Computed values

Task: estimate the revPBE result for face-centered cubic Ir.
Answer: volume 14.6 Å³/atom
Experiment gives Ir (Fm-3m) a volume of 14.15 Å³/atom (diffraction).

Task: estimate the PBE result for hexagonal WC (P-6m2).
Answer: volume 10.6 Å³/atom
Experimentally, it has a volume of 10.32 Å³/atom (diffraction).

Q: What does MACE-MPA-0+D3(BJ) (machine-learned potential) give for Cd₄Zn₄STe₇ (#8) (-1% biaxial strain in the (100) plane)?
A: The volume is 30.1 Å³/atom.

Q: What does r²SCAN give for CSi₂ (#156)?
A: The volume is 12.2 Å³/atom.

Task: estimate the PBE+D3(BJ) result for Sc2CuS3Se (P-6m2) (-0.75% uniaxial strain along [11-20]).
Answer: volume 20.8 Å³/atom

Q: What does GFN1-xTB (tight binding) give for ordered Ga₀.₂Al₀.₈As (#160) (+2.4% biaxial strain in the (0001) plane)?
A: The volume is 22.8 Å³/atom.

Task: estimate the rev-vdW-DF2 result for WMoS₃Se (#156) (at 2 GPa).
Answer: volume 17.9 Å³/atom

Task: estimate the PBE result for Sn₃As₄ (#176).
Answer: volume 33.7 Å³/atom

Q: What does SevenNet-0 (machine-learned potential) give for ZrMo₂O₈ (#15) (+2% uniaxial strain along [100])?
A: The volume is 13.7 Å³/atom.
When unstrained ZrMo2O8 (C2/c) is measured, the volume is 13.00 Å³/atom (diffraction).

Task: estimate the RPBE result for α-MnTe.
Answer: volume 24.8 Å³/atom
Measurements on MnTe (P63/mmc) find a volume of 25.25 Å³/atom (diffraction).

Task: estimate the PBE result for SrCuOTe (#63) (remark: doubtful: it relaxed to a cell whose proportions differ from the given one's by over 8%).
Answer: volume 25.2 Å³/atom

Q: What does PBEsol give for Co₃Sn₂S₂ (#166) (-1% biaxial strain in the (11-20) plane)?
A: The volume is 14.8 Å³/atom.
Measurements on unstrained Co3Sn2S2 (R-3m) find a volume of 15.54 Å³/atom (diffraction).